DFT results

* Y$_6$P$_3$As$_2$Bi (C2/m): BEEF-vdW (remark: doubtful: it includes the strain energy of another functional's geometry) ΔH$_f$ -1.44 eV atom⁻¹
* Al$_4$N$_2$PAs (Cm): DFT-PBEsol mean atomic volume 15.4 Å3/atom
* Pd$_2$AgCu$_3$ (P4/mmm): MACE-MPA-0 (machine-learned potential) mean atomic volume 14.2 Å3/atom
* AgAlSeSO$_8$ (Cm): DFT-HSE06 calculated energy band gap 4.52 eV
* ZnCu$_7$ (Fm$\bar{3}$m): AM05 bulk modulus K 153 GPa
* AgAu3Al4O8 (R-3m): DFT-PBEsol hole conductivity effective mass (directional harmonic mean) 0.379 m0, shear modulus (VRH average) 74.92 GPa, E$_{Hill}$ 198.0 GPa, C11 312.6 GPa, C12 96.04 GPa
* Ti$_3$Fe$_2$Pd (P4/mmm): EAM (force field) C44 89.67 GPa, Poisson's ratio from the Hill-averaged bulk and shear moduli 0.370, longitudinal acoustic velocity (polycrystalline average) 5.297 km/s, speed of sound (shear waves, polycrystal) 2.403 km/s, Debye temperature from elastic constants 327.6 K
* beta-InSe (P63/mmc), +2% biaxial strain in the (0001) plane, other dimensions held: rev-vdW-DF2 (remark: without LO-TO splitting) ω$_{max}$(Γ) 210 cm^-1; vs measured: unstrained InSe (P63/mmc): highest zone-centre phonon = 227 cm⁻¹ (micro-Raman at room temperature)
* Li2PtH6 (Fm-3m), -1% uniaxial strain along [110]: TASK calculated minimum direct band gap 5.376 eV
* WRu$_2$Ni$_3$Al$_4$ (P4mm): DFT-r2SCAN N(E) within ~0.2 eV of E$_F$ 0.591 states/eV per atom
* As8Te3 (R-3m), -4.5% biaxial strain in the (0001) plane, other dimensions held: r2SCAN+D3(BJ) (remark: doubtful: two programs disagree under rev-vdW-DF2) strain energy 48.41 meV per atom
* Na$_2$LiCu$_3$Si$_6$ (R32): DFT-HSE06 N(E) within ~0.4 eV of E$_F$ 0.092 states/eV per atom
* BaScAgTe$_3$ (Cmcm): PET-OMAD-S (machine-learned potential) mean atomic volume 29.5 Å3/atom
* chalcopyrite MgSiP$_2$ (I$\bar{4}$2d): rSCAN mean atomic volume 20.7 Å3/atom; vs measured: volume = 20.65 Å³/atom (diffraction)
* C$_4$F$_6$ (R$\bar{3}$m), at p = 6 GPa: DFT (LDA) (remark: doubtful) hole conductivity effective mass (directional harmonic mean) 4.375 m0
* ZrP$_2$O$_6$H$_2$ (P$\bar{3}$m1): HLE17 (remark: doubtful) hole conductivity effective mass (directional harmonic mean) 2.390 m0
* In$_3$GaAs$_4$ (I4/mmm), +1.6% biaxial strain parallel to (001): DFT-r2SCAN mean atomic volume 22.6 Å3/atom
* Rb$_2$O (R$\bar{3}$m): SevenNet-0 (machine-learned potential) ΔH$_f$ -0.96 eV atom⁻¹; vs measured: Rb2O (Fm-3m): formation enthalpy = -82.9 kcal/mol (298 K)
* C$_{18}$H$_{10}$Cl$_2$O$_2$S$_2$ (P$\bar{1}$), at p = 3 GPa: HSE06+D3(BJ) calculated minimum direct band gap 1.848 eV; vs measured: C18H10Cl2O2S2 (P-1) at ambient pressure: optical gap = 2.08 eV (295 K, optical spectroscopy)
* Sc$_2$RhCu (Fm$\bar{3}$m): DFT-PBEsol C44 51.94 GPa, Poisson's ratio from the Hill-averaged bulk and shear moduli 0.341, longitudinal acoustic velocity (polycrystalline average) 5.298 km/s, speed of sound (shear waves, polycrystal) 2.604 km/s, Debye temperature from elastic constants 342.8 K
* Ti$_4$FeAl$_5$ (P4/mmm): DFT-HSE06 calculated energy band gap 0.00 eV
* C$_3$H$_{12}$AlN (R3m), lattice fixed to that of C$_3$H$_{12}$GaN: rVV10 (remark: doubtful) conduction-band effective mass 1.71 m0
* In$_2$GaAs$_3$ (I4/mmm): DFT-r2SCAN length of lattice vector a 3.951 Å, length of lattice vector c 16.70 Å, volumetric mass density 6.678 g/cm3, nearest-neighbor distance averaged over all atoms 2.743 Å
* PtSCl2 (P-1), -2.4% biaxial strain in the (100) plane: rev-vdW-DF2 mean atomic volume 22.2 Å3/atom
* Hf2CN4 (P-3m1), +2% biaxial strain in the (0001) plane: DFT-HSE06 length of lattice vector a 3.591 Å, length of lattice vector c 7.919 Å, volumetric mass density 7.979 g/cm3, nearest-neighbor distance averaged over all atoms 1.735 Å, min. Hf–1NN distance 2.119 Å, largest Hf–ligand distance in the first coordination shell 2.128 Å
* trigonal SrPbZn2O2S2 (No. 156), -2.4% strain applied along the [11-20] axis: rev-vdW-DF2 calculated minimum direct band gap 2.146 eV
* SrCaAu$_2$Ga$_2$ (P$\bar{3}$m1): DFT-PBEsol mean atomic volume 22.4 Å3/atom
* ZnPb$_4$S$_4$Se (R3m): PET-OMAD-S (machine-learned potential) ΔH$_f$ -0.51 eV atom⁻¹
* C$_4$H$_{10}$Se (P1), lattice fixed to that of C$_4$H$_{10}$S: rVV10 nearest-neighbor distance averaged over all atoms 1.151 Å, d$_{avg}$ (Se site to first-shell neighbours) 1.487 Å
* Tl$_2$YBiS$_4$ (P$\bar{1}$): DFT-PBEsol volumetric mass density 6.914 g/cm3, nearest-neighbor distance averaged over all atoms 2.814 Å, length of lattice vector a 8.064 Å, cell parameter along the b axis 8.077 Å, length of lattice vector c 8.332 Å
* SrCuS$_2$ (Cmcm): DFT-r2SCAN length of lattice vector a 4.150 Å, cell parameter along the b axis 19.41 Å, length of lattice vector c 4.582 Å, volumetric mass density 3.874 g/cm3, nearest-neighbor distance averaged over all atoms 2.418 Å
* Ba$_2$Au$_6$SiGe (P4mm), at p = 2 GPa: PET-OMat-S (machine-learned potential) mean atomic volume 23.0 Å3/atom